Computed values

* Mn3CuZn4 (Im-3m): MS2 calculated Eg 0.0 eV
* InGaN2 (P3m1), -1.5% uniaxial strain along [1-100]: vdW-DF-cx calculated Eg 0.2 eV [experiment: In0.5Ga0.5N (alloy, wurtzite, P63mc): band gap 1.75 eV (film, 295 K, optical absorption)]